DFT results

crystal & space group & case & theory & remark & result & measured \\
\hline
Ruddlesden-Popper ZrBa$_{2}$O$_{4}$ & - & (001) biaxial strain, ε = -1.5% & rigid-ion Morse (force field) & without LO-TO splitting & highest optical phonon frequency at Γ 941 cm-1 & - \\
cadmium copper indium selenide Cd$_{2}$CuInSe$_{4}$ & #8 & - & DFT-PBEsol & - & highest Gamma-point phonon wavenumber of the calculated cell 202.4 cm-1 & - \\
Mg2InSc3Cu6 & Immm & - & DFT-PBEsol & - & isotropic aggregate V$_{P}$ 5.083 km s⁻¹; transverse acoustic velocity v$_{T}$ in polycrystalline form 2.716 km s⁻¹; Debye temperature from elastic constants 360.7 K & - \\
barium rhodium silicide BaRhSi$_{3}$ & #107 & - & hybrid DFT (HSE06) & without LO-TO splitting & highest optical phonon frequency at Γ 322 cm-1 & - \\
cadmium titanium oxide CdTi$_{2}$O$_{5}$ & #63 & - & hybrid DFT (HSE06) & - & ρ 4.097 g/cm³; average nearest-neighbor distance ⟨d$_{NN}$⟩ 1.840 angstrom; lattice parameter a 3.704 angstrom; lattice constant b 10.86 angstrom; c-axis length 11.61 angstrom; average distance from Cd to its 4 nearest neighbors 2.215 angstrom & - \\
Mg$_{2}$ZnIn intermetallic & #65 & at the lattice parameters of Mg$_{2}$AuIn & hybrid DFT (HSE06) & doubtful & Fermi velocity averaged over the Fermi surface 11.70 10⁵ m/s & - \\
PdAuAgIn & I-4m2 & -1.2% biaxial strain in the (100) plane & TM & - & volume per atom 16.9 Å³/atom & - \\
Cd$_{2}$MgS$_{2}$Se & #1 & - & DFT-PBEsol & doubtful: it relaxed to a cell whose proportions differ from the given one's by over 8% & volume per atom 19.9 Å³/atom & - \\
magnesium tantalum nitride MgTaN$_{2}$ & #166 & - & hybrid DFT (HSE06) & - & N(E) within ~0.2 eV of E$_{F}$ 0.213 states/eV per atom; Fermi velocity averaged over the Fermi surface 8.015 10⁵ m/s & - \\
Al$_{2}$InP$_{2}$As & #119 & -4.5% (110) biaxial strain, out-of-plane dimension fixed & hybrid DFT (HSE06) & - & calculated minimum direct band gap 2.248 eV; strain-induced change in total energy 56.37 meV atom⁻¹; mean biaxial stress (tension positive) -9.600 GPa & - \\
Fe$_{2}$Ni$_{3}$Ag intermetallic & #123 & - & MS1 & - & formation enthalpy 0.05 eV/atom & - \\
hexagonal beta-CuCNS & - & (10-10) biaxial strain, ε = +1% & SCAN0 & - & calculated minimum direct band gap 4.500 eV & CuCNS (rhombohedral beta-CuCNS, R3m): smallest direct gap = 3.84 eV (film, UV-vis absorption) \\